DFT results

r2SCAN meta-GGA gives Nb2Sb3O8(BO3) in P-1, triclinic a volume of 13.7 Å^3/atom. GGA-PBEsol predicts that Sc3OsC4 in Immm has a volume of 11.3 Å^3/atom. When it is measured, the volume is 11.51 Å³/atom (293 K, diffraction). r2SCAN+D4 predicts that mercuric cyanamide in P21/c, monoclinic has a volume of 15.3 Å^3/atom. Measurements on it find a volume of 15.25 Å³/atom (diffraction). HSE06 hybrid DFT gives Li2AcSbS4 in C2, monoclinic a volume of 23.6 Å^3/atom. r2SCAN+rVV10 predicts that β-V2O5 in P21/m has a volume of 11.0 Å^3/atom. As measured, V2O5 (Pmmn) has a volume of 12.65 Å³/atom (diffraction). r2SCAN+rVV10 gives Cs2LiVCl6 in Fm-3m, cubic a volume of 25.3 Å^3/atom. r2SCAN meta-GGA predicts that BaAg2TiS4 in I-42m, tetragonal has a volume of 24.1 Å^3/atom. r2SCAN+rVV10 gives ScMoCrGa in P42/mmc a volume of 16.7 Å^3/atom. r2SCAN+rVV10 predicts that Sr2CaMgSn2 in P42/nmc, tetragonal has a volume of 32.6 Å^3/atom. r2SCAN meta-GGA gives C54 titanium disilicide a volume of 14.0 Å^3/atom. Experimentally, it has a volume of 14.14 Å³/atom (diffraction). r2SCAN meta-GGA gives LiUNbO6 in P21/c, monoclinic a volume of 13.6 Å^3/atom. r2SCAN meta-GGA gives LiNb2S4 in P-3m1, trigonal a volume of 17.8 Å^3/atom.